Within MACE-MPA-0 (machine-learned potential), trigonal TaSiC₂ [P3m1] (remark: without LO-TO splitting) is found to have a top zone-centre optical mode of 593 cm⁻¹.

Within revPBE+D3(BJ), 1T-tin diselenide [P3̄m1] (uniaxially strained by -3% along [11̄00]) (remark: without LO-TO splitting) is found to have a top zone-centre optical mode of 248 cm⁻¹.

rock-salt lithium chloride [Fm3̄m] (+1% isotropic strain within the (111) plane) was studied in LDA (remark: without LO-TO splitting), where its top zone-centre optical mode equals 220 cm⁻¹. In the lab, LiCl (Fm-3m) shows a highest zone-centre phonon of 201 cm⁻¹ (film, far-infrared transmission).

Within GGA-PBEsol, tetragonal niobium nitride [I4₁md] (remark: without LO-TO splitting) is found to have a top zone-centre optical mode of 587 cm⁻¹.

Within GGA-PBEsol, rhombohedral ZrSi₂N₄ [R3m] (ε_biax = +3.6% in the (0001) plane, all other strains zero) (remark: without LO-TO splitting) is found to have a top zone-centre optical mode of 871 cm⁻¹.

Within r²SCAN, rhombohedral B₁₃C₂ (remark: without LO-TO splitting) is found to have a top zone-centre optical mode of 1575 cm⁻¹.

Within PET-MAD-S 1.6 (machine-learned potential), orthorhombic Li₂Pt₅Zn₅ [Cmm2] (remark: without LO-TO splitting) is found to have a top zone-centre optical mode of 363 cm⁻¹.

orthorhombic hafnium monosilicide [Cmmm] was studied in GGA-PBE (remark: without LO-TO splitting), where its top zone-centre optical mode equals 312 cm⁻¹.